{"formula": "cubic Yb₂Ti₂O₇", "sg": "Fd3̄m", "xc": "LDA", "polycrystalline shear modulus G [GPa]": 106, "isotropic Young's modulus [GPa]": 270, "ν_iso": 0.280, "second-order elastic constant C11 [GPa]": 356, "second-order elastic constant C12 [GPa]": 130, "second-order elastic constant C13 [GPa]": 130}
{"formula": "helvine (Be₃Mn₄Si₃O₁₂S)", "xc": "r2SCAN+D3", "remark": "D3 may have made this false", "second-order elastic constant C33 [GPa]": 172, "second-order elastic constant C44 [GPa]": 54.3, "second-order elastic constant C66 [GPa]": 54.3}
{"formula": "orthorhombic Sr₂Bi₂O₅", "sg": "Pnma", "case": "on the r2SCAN structure", "xc": "LC-ωPBE", "calculated E_gap [eV]": 7.9}
{"formula": "tetragonal OsAl₂", "sg": "I4/mmm", "xc": "r2SCAN+D3", "volume per atom [A^3/atom]": 14}
{"formula": "LiAl(PO4)(OH)", "sg": "P-1", "xc": "BLYP", "remark": "of the electrons alone, at long wavelengths", "index of refraction (n)": 1.64, "birefringence magnitude": 0.0312, "experimental value": "refractive index 1.623 (montebrasite, at 589 nm, middle principal value)"}
{"formula": "spinel ZnCo₂O₄", "xc": "r2SCAN+U", "remark": "the highest polar mode's", "Γ-point TO mode frequency [cm⁻¹]": 684}
{"formula": "Ti₃GeC₂ MAX phase", "xc": "AM05", "polycrystalline shear modulus G [GPa]": 141, "isotropic Young's modulus [GPa]": 339, "ν_iso": 0.204, "second-order elastic constant C11 [GPa]": 380, "second-order elastic constant C12 [GPa]": 97.8, "second-order elastic constant C13 [GPa]": 102, "experimental value": "shear modulus 135 GPa (300 K, resonant ultrasound spectroscopy), Young's modulus 347 GPa (polycrystal, 298 K, resonant ultrasound spectroscopy), Poisson's ratio 0.19"}
{"formula": "cubic Ba₄Ag₃Ge₂₀", "sg": "Pm3̄n", "xc": "revPBE", "ΔHf [eV/atom]": -0.3}
{"formula": "CsCl-type RuGa", "xc": "PBE+D3", "m_spin(Ru) [μ_B]": 0.00}
{"formula": "orthorhombic YTe₃", "sg": "Cmcm", "xc": "revPBE", "remark": "it relaxed far from the starting structure", "ΔHf [eV/atom]": -0.9}
{"formula": "A15 Nb₃Ge", "xc": "vdW-DF-cx", "a [angstrom]": 5.111, "experimental value": "a = 5.142 Å (A15, CVD, unirradiated, about 76 at% Nb, X-ray diffraction)"}
{"formula": "garnet-type Co₃Al₂Si₃O₁₂", "xc": "optB86b-vdW", "polycrystalline shear modulus G [GPa]": 87.7, "isotropic Young's modulus [GPa]": 226, "ν_iso": 0.287, "second-order elastic constant C11 [GPa]": 298, "second-order elastic constant C12 [GPa]": 116, "second-order elastic constant C13 [GPa]": 116}
{"formula": "antifluorite Be₂B", "xc": "r2SCAN+rVV10", "polycrystalline shear modulus G [GPa]": 120, "isotropic Young's modulus [GPa]": 283, "ν_iso": 0.182, "second-order elastic constant C11 [GPa]": 271, "second-order elastic constant C12 [GPa]": 87.1, "second-order elastic constant C13 [GPa]": 87.1, "experimental value": "shear modulus 130 GPa (ceramic, contains BeO and BeB2 impurities, some porosity)"}
{"formula": "zinc-blende ZnSe", "xc": "GGA-PBEsol", "maximum Gamma-point phonon wavenumber with the LO-TO correction [cm⁻¹]": 246, "long-wavelength LO phonon frequency ωLO [cm⁻¹]": 246, "experimental value": "zone-centre LO phonon 253 cm⁻¹ (Raman scattering)"}
{"formula": "cubic Mg₂Ge", "xc": "revPBE", "bulk elastic modulus [GPa]": 48, "experimental value": "bulk modulus 54.6 GPa (Voigt average from measured stiffnesses)"}
{"formula": "orthorhombic Fe₄O₅", "sg": "Cmcm", "xc": "AM05", "remark": "in its own antiferromagnetic order", "net magnetization [Bohr magnetons per atom]": 0.0}
{"formula": "K2Mo3O10", "sg": "C2/c", "xc": "r2SCAN+D3", "a [angstrom]": 13.897, "b-axis length [angstrom]": 7.823, "c-axis length [angstrom]": 8.850, "interaxial angle β [deg]": 99.22}
{"formula": "alunite (KAl₃(SO₄)₂(OH)₆)", "xc": "GGA-PBEsol", "polycrystalline shear modulus G [GPa]": 51.0, "isotropic Young's modulus [GPa]": 120, "ν_iso": 0.179, "second-order elastic constant C11 [GPa]": 183, "second-order elastic constant C12 [GPa]": 45.9, "second-order elastic constant C13 [GPa]": 24.4}
{"formula": "LaRu4Sb12", "sg": "Im-3", "xc": "MS2", "volume per atom [A^3/atom]": 24}
{"formula": "triclinic AgBiP₂S₆", "sg": "P1̄", "case": "on the r2SCAN+rVV10 structure", "xc": "HISS", "calculated smallest direct band-gap energy Eg,dir [eV]": 2.48, "experimental value": "band gap 1.7 eV (powder, 295 K, diffuse reflectance)"}
{"formula": "tetragonal Ba₃Zr₂S₇", "sg": "P4₂/mnm", "xc": "rev-vdW-DF2", "a [angstrom]": 7.093, "c-axis length [angstrom]": 25.270, "experimental value": "a = 7.056, c = 25.371 Å (153 K, diffraction)"}
{"formula": "monoclinic Na₂Zn₃(SeO₃)₄", "sg": "C2/c", "xc": "vdW-DF-cx", "ΔHf [eV/atom]": -1.2}
{"formula": "ZrNiSn half-Heusler", "xc": "LDA", "bulk elastic modulus [GPa]": 145}
{"formula": "tetragonal SrMoO₄", "xc": "r2SCAN+D4", "εs": 9, "experimental value": "static permittivity 9.49 (ceramic, microwave frequency)"}
{"formula": "cubic elpasolite Cs₂KMnF₆", "xc": "r²SCAN", "net magnetization [Bohr magnetons per atom]": 0.4}
{"formula": "kagome-staircase Ni₃V₂O₈", "xc": "GGA-PBE", "polycrystalline shear modulus G [GPa]": 62.4, "isotropic Young's modulus [GPa]": 162, "ν_iso": 0.294, "second-order elastic constant C11 [GPa]": 204, "second-order elastic constant C12 [GPa]": 86.7, "second-order elastic constant C13 [GPa]": 88.8}
{"formula": "rock-salt SrSe", "sg": "Fm-3m", "xc": "r²SCAN", "second-order elastic constant C33 [GPa]": 103, "second-order elastic constant C44 [GPa]": 23.0, "second-order elastic constant C66 [GPa]": 23.0}
{"formula": "GdFeO3-type YTiO₃", "xc": "r2SCAN0", "calculated smallest direct band-gap energy Eg,dir [eV]": 3.42, "experimental value": "band gap 1.0 eV (orthorhombic perovskite, Mott gap)"}
{"formula": "D024 TiPd₃", "xc": "GGA-PBE", "a [angstrom]": 5.551, "c-axis length [angstrom]": 9.066, "experimental value": "a = 5.489, c = 8.964 Å"}
{"formula": "hexagonal ReB₄", "sg": "P6₃/mmc", "xc": "GGA-PBEsol", "volume per atom [A^3/atom]": 8}
{"formula": "rock-salt CoO", "sg": "Fm-3m", "xc": "PBEsol+U", "remark": "on the crystal relaxed again in that", "optical dielectric constant": 6.46, "experimental value": "electronic permittivity 5 (rocksalt, paramagnetic, single crystal, 300 K, infrared reflectivity fit up to 2000 cm-1)"}
{"formula": "double perovskite Ba₂MgWO₆", "sg": "Fm3̄m", "xc": "LAK", "remark": "without LO-TO splitting", "highest phonon wavenumber at q = 0 (without LO–TO splitting) [cm⁻¹]": 800, "experimental value": "highest zone-centre phonon 813 cm⁻¹ (powder, Raman)"}